AlNi<sub>2</sub>AgO<sub>4</sub> [I-42m], +2.4% isotropic strain within the (110) plane / PBEsol+DMFT / computed energy gap: 2.10 eV
Co<sub>4</sub>YMg [F-43m] / HSE06 / computed energy gap: 0.00 eV
CdS [R3m] / HSE12 / computed energy gap: 2.46 eV; vs measured: CdS (P63mc): band gap 2.41 eV
LiO [C2/m], uniaxial strain ∥ [010]: -1.2% / GAM / computed energy gap: 2.75 eV; vs measured: unstrained LiO (P63/mmc): optical gap 3.0 eV (powder, 295 K, UV/Vis diffuse reflectance)
Al<sub>4</sub>BP<sub>5</sub> [R3m] / DD-RSH-CAM / computed energy gap: 1.93 eV
Cd5Se3Te2 [Imm2], +0.8% biaxial strain in the (010) plane / HSE06 / computed energy gap: 1.31 eV; vs measured: CdSe0.6Te0.4 (hexagonal, P63mc): band gap 1.55 eV (film, optical absorption)
Zn<sub>4</sub>BeSe<sub>3</sub>Te<sub>2</sub> [Imm2], uniaxial strain ∥ [010]: -1% / r2SCAN / computed energy gap: 1.80 eV
TiSiC<sub>2</sub> [P-4m2], uniaxial strain ∥ [110]: -1.5% / HSE06 / computed energy gap: 1.61 eV
perovskite ZnKF<sub>3</sub> [Pm-3m] / HSE06 / computed energy gap: 6.26 eV
GaSnSe3 [P-31m], +1.5% biaxial strain in the (0001) plane / HISS / computed energy gap: 0.59 eV
BN [Fmm2], [001]–[100] shear strain: +2.25% / rSCAN / computed energy gap: 3.96 eV; vs measured: unstrained BN (hexagonal, P63/mmc): band gap 6.4 eV (approximate)
Si [C2/m], uniaxial strain ∥ [100]: +1% / HSE12s / computed energy gap: 0.81 eV; vs measured: unstrained Si (diamond cubic, Fd-3m): band gap 1.17 eV (0 K, literature experimental gap versus temperature)
γ-GaSe [R3m], uniaxial strain ∥ [1-100]: +1% / rVV10 / computed energy gap: 0.22 eV; vs measured: unstrained GaSe (R3m): band gap 2.0 eV
Mg<sub>3</sub>STe<sub>2</sub> [P-3m1] / PBEsol / computed energy gap: 0.43 eV
AlAuTe<sub>2</sub> [I-42d] / DD-r2SCANH / computed energy gap: 1.20 eV
Al<sub>2</sub>NiRh [P4/mmm] / PBEsol / computed energy gap: 0.00 eV
VZrC [Cmmm] / HISS / computed energy gap: 0.00 eV
Cu2HgSiSe4 [I-42m] / HSE06 / computed energy gap: 0.95 eV
N [C222<sub>1</sub>] / LDA (remark: doubtful: the cell isn't fully relaxed) / computed energy gap: 5.96 eV; vs measured: N2 (Pa-3): optical gap 8.5 eV (film, 6 K, VUV absorption)
SrMg<sub>2</sub>Br<sub>6</sub> [P-62m] / HSE06 / computed energy gap: 3.33 eV
ordered Si<sub>0.125</sub>Ge<sub>0.875</sub> [P-4m2], uniaxial strain ∥ [110]: -2% / HSE06 / computed energy gap: 0.71 eV
ordered AlAs<sub>0.8</sub>Sb<sub>0.2</sub> [Imm2], at the lattice parameters of Ga<sub>5</sub>As<sub>4</sub>Sb / r2SCAN+D3(BJ)-ATM / computed energy gap: 1.19 eV
ZnMg<sub>5</sub>S<sub>2</sub>Te<sub>4</sub> [Cm] / HISS / computed energy gap: 2.90 eV
Nb<sub>2</sub>PdS<sub>4</sub>Se<sub>2</sub> [C2/m] / HSE12s / computed energy gap: 0.00 eV
Ta2NbSi6 [C222] / HSE06 / computed energy gap: 0.00 eV
NaLiTeO4 [I-4] / PBEsol+D3(BJ) (remark: doubtful: it relaxed to a cell whose proportions differ from the given one's by over 8%) / computed energy gap: 2.83 eV
ordered Rb<sub>0.5</sub>Li<sub>0.5</sub>I [Cmcm] / HSE06 / computed energy gap: 4.81 eV
CaCP<sub>2</sub> [R-3m] / PBE0@PBE / computed energy gap: 1.98 eV
HfK<sub>2</sub>H<sub>6</sub> [P-62m] / HSE06 / computed energy gap: 4.90 eV
YMg<sub>2</sub> [Fd-3m] / PBEsol / computed energy gap: 0.00 eV
fluorite-type SrF<sub>2</sub> / HSE06 / computed energy gap: 9.00 eV
TaGaBa<sub>2</sub>O<sub>6</sub> [Fm-3m] / evGW@r2SCAN / computed energy gap: 6.40 eV